tetragonal CuGaSnSe4 (No. 82) was studied in PET-OMat-S (machine-learned potential), where its mean atomic volume equals 26 Å3/atom. rhombohedral ordered Sr0.5Ca0.5O (No. 166) was studied in PET-OMAD-S (machine-learned potential), where its mean atomic volume equals 15 Å3/atom. rock-salt BaO (No. 225) ([001] axis strained uniaxially by +0.8%) was studied in SevenNet-0 (machine-learned potential), where its mean atomic volume equals 22 Å3/atom. Within PET-MAD-S 1.6 (machine-learned potential), AlB2-type TaB2 is found to have a mean atomic volume of 9 Å3/atom. When it is measured, the volume is 8.98 Å³/atom (diffraction). half-Heusler MgPtSb ((110)-plane biaxial strain: +1%) was studied in WC, where its mean atomic volume equals 21 Å3/atom. Within DFT-r2SCAN, monoclinic ordered HgGeP1.5Sb0.5 (No. 5) is found to have a mean atomic volume of 24 Å3/atom. Within PET-OMAD-S+D3(BJ) (machine-learned potential), rhombohedral ordered Cs0.5Rb0.5Br (No. 166) (under an applied pressure of 3 GPa) is found to have a mean atomic volume of 35 Å3/atom. Within PBEsol+D3(BJ), tetragonal ordered RbMg0.5Cd0.5As (No. 115) is found to have a mean atomic volume of 27 Å3/atom. Within rVV10+SOC, trigonal RaMgPH (No. 156) is found to have a mean atomic volume of 23 Å3/atom. Within DFT-r2SCAN, rhombohedral ordered Sn0.5Ge2.5C (No. 160) ((0001)-plane biaxial strain: -1.5%) is found to have a mean atomic volume of 18 Å3/atom. Within DFT-HSE06, hexagonal Mo2GeN (No. 194) is found to have a mean atomic volume of 12 Å3/atom. orthorhombic ordered Zn0.4Cd0.6S0.2Se0.8 (No. 44) ((001)-plane biaxial strain: -0.75%) was studied in DFT-r2SCAN, where its mean atomic volume equals 25 Å3/atom. Within SevenNet-l3i5 (machine-learned potential), cubic TiCu2 (No. 227) is found to have a mean atomic volume of 14 Å3/atom. high-cristobalite AlPO4 was studied in r2SCAN+D3(BJ)-ATM, where its mean atomic volume equals 17 Å3/atom. In experiments on AlPO4 (P3121), the volume is 12.89 Å³/atom (diffraction). tetragonal TiMoN (No. 129) was studied in SevenNet-l3i5 (machine-learned potential), where its mean atomic volume equals 12 Å3/atom. V2AlC MAX phase (No. 194) was studied in optPBE-vdW, where its mean atomic volume equals 12 Å3/atom. monoclinic Cs2Cd2SSe2 (No. 12) ((100)-plane biaxial strain: -1%) was studied in DFT-PBEsol, where its mean atomic volume equals 32 Å3/atom. Within HSE03, monoclinic ordered In0.8Al0.2Sb0.6P0.4 (No. 8) is found to have a mean atomic volume of 30 Å3/atom. tetragonal La5YAu4Zn2 (No. 107) was studied in DFT-r2SCAN, where its mean atomic volume equals 26 Å3/atom. tetragonal VGeS4 (No. 109) was studied in MACE-MPA-0 (machine-learned potential), where its mean atomic volume equals 19 Å3/atom. Within DFT-PBEsol, SnSiO4 (P-421m) is found to have a mean atomic volume of 10 Å3/atom. Within vdW-DF-cx, NOClF4 (I4cm) (at 3 GPa) is found to have a mean atomic volume of 13 Å3/atom. Within WC, tetragonal RbAuC2 (No. 123) is found to have a mean atomic volume of 26 Å3/atom. trigonal SrMn2Sb2 (No. 164) ((0001)-plane biaxial strain: +2%) was studied in HISS (remark: not the ground state; doubtful: it relaxed to a cell whose proportions differ from the given one's by over 8%), where its mean atomic volume equals 31 Å3/atom. Within DFT-r2SCAN, Co3N (P-6m2) is found to have a mean atomic volume of 9 Å3/atom. tetragonal ordered AuIn0.5Ga0.5Se2 (No. 121) was studied in DFT-PBEsol, where its mean atomic volume equals 26 Å3/atom. tetragonal ordered Ba0.5Sr0.5Cu2O2 (No. 119) was studied in PET-OMAD-S (machine-learned potential), where its mean atomic volume equals 15 Å3/atom. Within DFT-PBEsol, In6P5Sb (C222) is found to have a mean atomic volume of 27 Å3/atom. Within PET-OMAD-S (machine-learned potential), chalcopyrite CuInTe2 is found to have a mean atomic volume of 30 Å3/atom. Measurements on it find a volume of 29.33 Å³/atom (diffraction). Within DFT-PBEsol, triclinic ordered Ba2Sn0.5Ge0.5Se0.5S3.5 (No. 1) is found to have a mean atomic volume of 28 Å3/atom. Within vdW-DF3-opt2, orthorhombic CsNO2 (No. 38) is found to have a mean atomic volume of 20 Å3/atom. cubic Mo3Co (No. 223) was studied in SevenNet-0 (machine-learned potential), where its mean atomic volume equals 15 Å3/atom.